Calculated properties

1. Hf₂TiS₃Se₃ (space group P3m1, No. 156), +1.2% (0001) biaxial strain: PET-OMAD-S+D3(BJ) (machine-learned potential) volume 20.6 Å³ per atom
2. YTaO₄ (yttrium tantalate) (space group P4̄m2, No. 115): PW91 volume 11.6 Å³ per atom [observed: YTaO4 (P2/c): volume 12.21 Å³/atom (diffraction)]
3. Pb₃ZrTi₂O₉ (space group Pm, No. 6): DFT (PBEsol) volume 13.2 Å³ per atom
4. ordered Hf₀.₅Ti₀.₅O₂ (space group Pmn2₁, No. 31), +1.5% (001) biaxial strain: DFT (PBE) volume 19.0 Å³ per atom
5. PbMgSSe (space group Pmm2, No. 25): DFT (PBEsol) volume 29.9 Å³ per atom
6. TiTaSi₄ (space group P2₁/m, No. 11): DFT (PBEsol) volume 14.3 Å³ per atom
7. ordered Ge₀.₂₅Si₀.₇₅ (space group P3m1, No. 156), at 1.5 gigapascals: DFT (PBEsol) volume 20.3 Å³ per atom
8. In₄PAs₂Sb (space group Pmm2, No. 25), -2.4% (001) biaxial strain: DFT (PBEsol) volume 28.3 Å³ per atom
9. Cu₃Sc₂AlO₆ (space group C2/m, No. 12): SevenNet-0 (machine-learned potential) volume 12.1 Å³ per atom
10. K4BiPO5 (space group Amm2): rev-vdW-DF2 volume 21.4 Å³ per atom
11. NiAg₂In (space group P3m1, No. 156), at 2 gigapascals: PET-OMat-S (machine-learned potential) volume 17.1 Å³ per atom
12. FeMnPtNi (space group P2/m, No. 10): SevenNet-0 (machine-learned potential) (remark: not the ground state) volume 12.1 Å³ per atom
13. Sn₃SeTe₂ (space group I4/mmm, No. 139): DFT (PBEsol) volume 29.5 Å³ per atom
14. lanarkite-type dilead molybdate, uniaxial [010] strain of +2%: DFT (r2SCAN) volume 17.6 Å³ per atom [observed: unstrained Pb2MoO5 (C2/m): volume 17.19 Å³/atom (293 K, diffraction)]
15. GeNiSi (space group F4̄3m, No. 216), +2% (001) biaxial strain: PET-MAD-S 1.6 (machine-learned potential) volume 14.4 Å³ per atom
16. tetragonal LaOF (space group P4/nmm): BLYP volume 17.1 Å³ per atom [observed: volume 16.32 Å³/atom (diffraction)]